DFT results

| formula | symmetry | system | method | remark | result | lab value |
|---|---|---|---|---|---|---|
| MgHg2STe2 | Cm | Se substituting for Te (next to 3 Hg and 1 Mg), 1 in 12 | hybrid DFT (HSE06) | doubtful: it includes the strain energy of another functional's geometry | substitution energy -0.22 eV | - |
| Au$_{2}$Cu | Pnma, No. 62 | (001) facet, 8.3 Å film | optPBE-vdW | - | density of states within about 0.2 eV of the Fermi level 0.341 states/eV per atom | - |
| BaCo2Ga3 | Cmcm | neutral Ga-on-Co antisite, 24-atom cell, from the pure elements | DFT (r2SCAN) | - | formation energy -0.12 eV | - |
| Ba2MgB2O6 | R-3m | Si substituting for B, 12.5% Si | DFT-PBEsol | - | lattice constant a 5.383 Å; lattice constant c 16.24 Å; mean distance from the doped site to its 3 nearest neighbours 1.624 Å; change in volume per atom 1.353 % | - |
| MoGe2 | P6222 | - | DFT-PBEsol | - | volume 14.8 Å³/atom | MoGe2 (Pnma): volume = 15.65 Å³/atom (diffraction) |
| V4FeGe3 | I4/mcm | (100) surface, 9.4 Å film | DFT-PBEsol | - | surface energy 2.78 J/m2 | - |
| CeTi$_{2}$O$_{6}$ | P$\bar{3}$1m, No. 162 | - | DFT-PBEsol | - | hole mass (harmonic mean over directions) 2.977 m_e; shear modulus (Hill average) 59.01 GPa; Young's modulus (Hill average) 159.4 GPa; elastic constant C11 303.7 GPa; elastic constant C12 154.6 GPa | - |
| Y$_{5}$Pd$_{4}$In | P4/mmm, No. 123 | (101) facet, 10.3 Å film | hybrid DFT (HSE06) | doubtful: it includes the strain energy of another functional's geometry | surface energy 1.39 J/m2 | - |